VBr2 (P-3m1): theory against experiment

### Formation energy
| source | value | notes |
|---|---|---|
| HSE06+D3 | -1.443 eV/atom | calculated |
| r2SCAN+rVV10 | -1.282 eV/atom | calculated |
| r2SCAN+U+rVV10 | -1.209 eV/atom | calculated |
| lab | -83 kcal/mol, or -1.2 eV/atom | formation enthalpy, CdI2 type, 298 K |
| lab | -87.3 kcal/mol, or -1.26 eV/atom | formation enthalpy, 298 K |
| lab | -364.4 kJ/mol, or -1.259 eV/atom | formation enthalpy, hexagonal, 298 K |

### Curie-Weiss temperature
| source | value | notes |
|---|---|---|
| r2SCAN+U+rVV10 | -123 K | calculated |
| lab | -335 K | CdI2 type, magnetic susceptibility |

### Cohesive energy
| source | value | notes |
|---|---|---|
| r2SCAN+rVV10 | 3.91 eV/atom | calculated |
| lab | 3.81 eV per atom | heats of formation |

### Lattice constant c
| source | value | notes |
|---|---|---|
| r2SCAN+D3(BJ) | 6.134 Å | calculated |
| lab | 6.18 Å | - |
| lab | 6.192 Å | hexagonal |
| lab | 6.23 Å | CdI2 type, 298 K |